First-principles data

Compound; Symmetry; Functional; Result; lab value
CuSe2O5; C2/c; r²SCAN+rVV10; "density ρ 4.62 g/cm3; energy relative to competing phases -12 meV/atom; atomization energy per atom 3.79 eV per atom"; -
orthorhombic barium fluoride; Pnma, #62; an optimally tuned hybrid with spin-orbit coupling; calculated band gap 11.73 eV; BaF2 (Fm-3m): band gap 10.6 eV (probably a direct gap, at 298 K, by two-photon absorption)
Ca1 F5 Ni1; C2/c, #15; r²SCAN+U; "maximum local magnetic moment 0.90 μ_B; magnetisation μ0M 0.00 T; energy of the lowest non-ferromagnetic order relative to the ferromagnetic state -37 meV per magnetic atom"; -
Ag2 Lu1 Zn1; Fm-3m, #225; r2SCAN meta-GGA; E_f -0.20 eV per atom; -
VCr2Ge; P42/mmc; r2SCAN meta-GGA; total magnetic moment per atom 0.00 μB per atom; -
silver cyanide (AgCN); R3m, #160; r²SCAN+rVV10; cell volume per atom 16.7 A^3/atom; -
TlAuTe; Pmma; r²SCAN+rVV10; "density ρ 9.68 g/cm3; atomization energy per atom 3.10 eV per atom; density of states at the Fermi level 0.07 per eV per atom"; -
HfFe6Be6; Immm; r2SCAN meta-GGA; total magnetic moment per atom 1.04 μB per atom; -
Mo1 O7 P2; C2, #5; r²SCAN+U; "modulus of rigidity (G) 50 GPa; Young's modulus E 134 GPa"; -
ThMnSi3; I4mm; r2SCAN meta-GGA; "density ρ 7.17 g/cm3; energy relative to competing phases 60 meV/atom; atomization energy per atom 5.08 eV per atom; density of states at the Fermi level 0.35 per eV per atom"; -
C1 Hg1 Nb2 Te2; P-3m1, #164; r2SCAN meta-GGA; E_f -0.48 eV per atom; -
WF3; C2/m; HSE06+D3; cell volume per atom 13.2 A^3/atom; -
Fe1 Li1 O5 P1; C2/m, #12; r²SCAN+U; cell volume per atom 18.4 A^3/atom; -
Al1 Ca1 Lu1 O4; I4mm, #107; r2SCAN meta-GGA; cell volume per atom 10.9 A^3/atom; -
CrAsO4; Imma; r²SCAN+U; density ρ 4.13 g/cm3; -
Fe5 S8 Sn1; R-3m, #166; r2SCAN meta-GGA; "maximum local magnetic moment 3.36 μ_B; magnetisation μ0M 0.11 T; Fermi-level spin polarization magnitude 25 %; energy of the lowest non-ferromagnetic order relative to the ferromagnetic state -317 meV per magnetic atom"; -